Within hybrid DFT (HSE06), a film with its surfaces parallel to the (010) planes of Ir-Rh-In compound IrRh2In3 (~13 Å thick ({110} of the parent cubic lattice), outermost In replaced by Zn) is found to have a theoretical bandgap energy of 0.00 eV. Within GAM, Bi2S2Te (C2/m) is found to have a theoretical bandgap energy of 1.45 eV. Within hybrid DFT (HSE06), BaSiF6 (001) (Fm-3m, No. 225) (film thickness 12.8 Å) is found to have a theoretical bandgap energy of 8.40 eV. Within r²SCAN+SOC, the (110) surface of Bi2Pd (Fm-3m) (7.2 Å film) is found to have a theoretical bandgap energy of 0.00 eV. When bulk Bi2Pd (phase not stated) is measured, the band gap is 0 eV (a metal, no gap). Within rev-vdW-DF2, NbSe2 (Cmcm) is found to have a theoretical bandgap energy of 0.00 eV. In the lab, NbSe2 (P63/mmc) shows a band gap of 0 eV (a metal, no gap). Within GW (G₀W₀@r²SCAN), TaSe2H (Cm, No. 8) is found to have a theoretical bandgap energy of 2.56 eV. Within hybrid DFT (HSE06), the (110) surface of CrCo2Ge (Fm-3m) (8.0 Å film) is found to have a theoretical bandgap energy of 0.00 eV. Mo3Ge2Si4 (101) (I4/mmm, No. 139) (film thickness 9.6 Å) was studied in hybrid DFT (HSE06), where its theoretical bandgap energy equals 0.00 eV.